Computed values

Ga3P2As (Cc), -1% biaxial strain in the (001) plane by GFN1-xTB (tight binding) -> strain energy per atom 2.052 meV per atom, ⟨σ_∥⟩ (tension positive) -1.461 GPa
ordered InP0.8As0.2 (I-4), at 6 GPa by GGA-PBE -> volumetric strain -8.084 %
Mg2ZrO4 (Imma) by HSE06@PBE -> calculated smallest valence-to-conduction band gap at the same k-point 5.907 eV
stannite-type Ag2ZnGeS4 by r²SCAN -> mean atomic volume 21.4 Å³ per atom
BaFCl (F-43m) by PET-MAD-S 1.6 (machine-learned potential) -> mean atomic volume 27.2 Å³ per atom [measured: BaFCl (P4/nmm): volume = 23.56 Å³/atom (diffraction)]
FeAs (P63/mmc) by GGA-PBE (remark: not the ground state) -> mean atomic volume 14.1 Å³ per atom [measured: FeAs (Pnma): volume = 13.81 Å³/atom (diffraction)]
Sc3AlN4 (P21/m), -2.4% biaxial strain in the (001) plane by PET-MAD-S 1.6 (machine-learned potential) -> mean atomic volume 10.1 Å³ per atom
YB3O6 (Ibam) by r2SCAN+SOC -> conduction-band effective mass 0.98 mₑ
Cs2SiF6 (Fm-3m) by GGA-PBE -> orientationally averaged electronic relative permittivity ε_r,∞ 1.962, isotropically averaged refractive index n(λ → ∞) 1.401, birefringence Δn (n_e − n_o) 0.000 [measured: refractive index = 1.391 (cubic, at 589 nm)]
K2Be2AsSb (P-6m2) by PET-MAD-S 1.6 (machine-learned potential) -> formation energy -0.43 eV atom⁻¹
cinnabar-type HgSe by GW (G0W0 from PBE) -> calculated smallest valence-to-conduction band gap at the same k-point 1.734 eV [measured: HgSe (F-43m): band gap = 0.0 eV (zero-gap material)]
In3GaS6 (R3), +0.75% uniaxial strain along [11-20] by HSE06@PBE -> calculated energy band gap 0.99 eV
SnC5Si2 (Cm) by GFN1-xTB (tight binding) (remark: doubtful: it relaxed to a cell whose proportions differ from the given one's by over 8%) -> mean atomic volume 10.6 Å³ per atom
In2GaP3 (I-4m2), -3% biaxial strain in the (110) plane, other dimensions held by TASK -> hole effective mass m_h* harmonically averaged over directions 0.244 mₑ
Sc2GaBi3 (P-6m2) by PET-OMat-S (machine-learned potential) -> incompressibility 45 GPa
CdSnO2 (P4mm), at 1 GPa by r2SCAN+D3(BJ) -> calculated smallest valence-to-conduction band gap at the same k-point 1.256 eV
YNbO4 (I-4m2) by GGA-PBEsol -> mean atomic volume 14.5 Å³ per atom [measured: YNbO4 (C2/c): volume = 12.36 Å³/atom (diffraction)]
MgCdSSe (P3m1), -0.8% biaxial strain in the (10-10) plane by GGA-PBE -> c lattice constant 6.810 Å, calculated density 3.934 g/cm^3, average nearest-neighbor distance ⟨d_NN⟩ 2.546 Å, shortest Cd nearest-neighbour distance 2.559 Å, maximum first-shell Cd–neighbour separation r_max 2.633 Å, strain perpendicular to the (10-10) plane 0.817 %
LaYGa2O6 (P4/mmm) by SevenNet-0 (machine-learned potential) -> C44 73.18 GPa
GaAl2N3 (P-3m1), +1.2% biaxial strain in the (10-10) plane by GGA-PBEsol -> c lattice constant 7.202 Å, calculated density 5.197 g/cm^3, average nearest-neighbor distance ⟨d_NN⟩ 2.037 Å, shortest Ga nearest-neighbour distance 2.083 Å, maximum first-shell Ga–neighbour separation r_max 2.114 Å, strain perpendicular to the (10-10) plane -0.486 %
Pt4Ni2Ge2Si (Amm2), -2% biaxial strain in the (001) plane by rSCAN -> density of states within about 0.2 eV of the Fermi energy 0.215 states/eV per atom
Ge3HfTi2O9 (P4mm) by r²SCAN -> hole effective mass m_h* harmonically averaged over directions 0.803 mₑ
HfLiGe (I4/mmm) by PET-MAD-S 1.6 (machine-learned potential) -> wavenumber of the lowest-lying optical phonon at the Brillouin zone centre (negative if imaginary) 88.01 cm^-1
Cu3In2AlO6 (P-3m1) by SevenNet-l3i5 (machine-learned potential) -> wavenumber of the lowest-lying optical phonon at the Brillouin zone centre (negative if imaginary) 34.08 cm^-1
LiBiZr2O6 (P4/mmm) by GGA-PBE -> mean atomic volume 14.1 Å³ per atom
TiO2-II by GGA-PBE (remark: doubtful) -> conduction-band effective mass 2.02 mₑ [measured: TiO2 (anatase, I41/amd): electron mass = 1 m_e (smallest effective mass, slightly oxygen-deficient)]
MnFePt2 (Pmmm) by GGA-PBE -> net magnetic moment μ 0.00 μB per atom
BaSrCoNiO5 (Pmmm), -1.5% biaxial strain in the (100) plane by GGA-PBE -> unit-cell parameter a 3.814 Å, unit-cell parameter b 5.495 Å, c lattice constant 5.511 Å, calculated density 6.075 g/cm^3, average nearest-neighbor distance ⟨d_NN⟩ 2.063 Å, shortest Sr nearest-neighbour distance 2.695 Å
ordered AlP0.5As0.5 (R3m) by PBE0 -> calculated smallest valence-to-conduction band gap at the same k-point 3.697 eV
Sr2HfSnO6 (I4/m) by GGA-PBEsol -> conduction-band effective mass 0.37 mₑ
ordered Si0.5Ge2.5Sb4 (Pm) by PET-OMat-S (machine-learned potential) (remark: without LO-TO splitting) -> highest phonon wavenumber at q = 0 (without LO–TO splitting) 321 cm^-1
VFe6Co5 (Cmmm), +6.75% shear strain between [100] and [010] by WC (remark: doubtful) -> density of states within about 0.4 eV of the Fermi energy 0.778 states/eV per atom, electron spin polarization in an energy window around E_F -44.54 %, maximum site-projected spin moment 2.788 Bohr magnetons